In the lab, unstrained AlSb (F-43m) shows a thermal conductivity of 0.6 W/(cm K) (298 K, lattice part). In the lab, unstrained AlSb (sphalerite, F-43m) shows a thermal conductivity of 60 W/(m K) (300 K). In the lab, unstrained AlSb (zincblende, F-43m) shows a thermal conductivity of 57 W/(m K) (298 K). According to PET-OMat-S (machine-learned potential), AlSb in F-43m (-1% uniaxial strain along [111]) has a Tr(κ_L)/3 at 300 K of 37.58 W/mK, a lattice contribution to the thermal conductivity normal to the c axis at 300 K of 37.64 W/mK, a c-axis component of the lattice thermal conductivity tensor at 300 K of 37.46 W/mK and an isotropic average of the lattice thermal conductivity tensor at 300 K in the absence of isotopic disorder of 38.49 W/mK.
According to DFT (LDA), MoBr6 in R-3, #148 (at 4 GPa) has a mean atomic volume of 23.4 A^3/atom.
At the DFT-HSE06 level, HfFeNiSi2 in I-4m2 shows an average DOS within approximately ±0.2 eV of the Fermi level of 0.298 states/eV per atom.
According to DFT-r2SCAN, Rb2PdOSe in Imm2, #44 (under +1.8% shear between [010] and [001]) has a strain energy of 0.149 meV atom⁻¹ and a shear component of the stress tensor of 0.110 GPa.
At the PBEsol+D3(BJ) level, C2ClNO in P-1 shows a calculated bandgap energy of 3.03 eV.
At the RS-DDH level, BaLa2SnO6 in R3, #146 (-1.5% [0001] uniaxial strain) shows a calculated bandgap energy of 5.48 eV.
According to BLYP, Pd2AuIn4 in C2/m (+4.5% shear strain between [010] and [001]) has a calculated bandgap energy of 0.00 eV.
According to DFT-r2SCAN, PtAl in P4/nmm, #129 has a R at 589 nm of 58.87 %, a RI at 589 nm of 1.647, an extinction coefficient k at 589 nm of 3.002 and an extinction coefficient k at 193 nm of 1.784.
At the DFT-PBEsol level, MoRh2Al in P4/mmm, #123 shows an elastic tensor component C13 of 187.0 GPa, an elastic tensor component C33 of 365.3 GPa, an elastic tensor component C44 of 174.2 GPa, a ν_H of 0.261, a longitudinal sound speed in the polycrystalline material of 6.673 km s⁻¹ and an aggregate shear-wave velocity V_S of 3.794 km s⁻¹.
At the r²SCAN+D3(BJ)-ATM level, Ba2ZnO2Cl2 in C2/m shows a mean atomic volume of 23.0 A^3/atom.
According to r²SCAN+D3(BJ), LaHCl2 in R3m, #160 has an a of 4.037 Å, a cell length c of 19.32 Å, a mass per unit volume of 3.851 g/cm³, an average nearest-neighbor distance ⟨d_NN⟩ of 2.630 Å and a mean interatomic distance between hydrogen and its 3 nearest neighbouring atoms of 2.331 Å.
According to DFT-PBEsol, Li2SnGeTe4 in Fmm2 (remark: doubtful: it relaxed to a cell whose proportions differ from the given one's by over 8%) has an enthalpy of formation of -0.40 eV per atom.
According to DFT-HSE06, MoSiGe in P3212 has an incompressibility of 210 GPa.
In the lab, TiB (Pnma) shows a volume of 10.67 Å³/atom (diffraction). According to DFT-PBEsol, TiB in Cmcm, #63 has a mean atomic volume of 10.4 A^3/atom.
Experiment gives unstrained RuSi (P213) a band gap of 0.26 eV (electrical transport). At the WC level, FeSi-type RuSi (ε = +3% along [001], all other strain components zero) (remark: doubtful: the gap is so narrow that the bands may be crossed or inverted) shows a calculated bandgap energy of 0.11 eV.
At the PBEsol+DMFT level, LiPd2Ni9 in P-3m1 shows a calculated bandgap energy of 0.00 eV.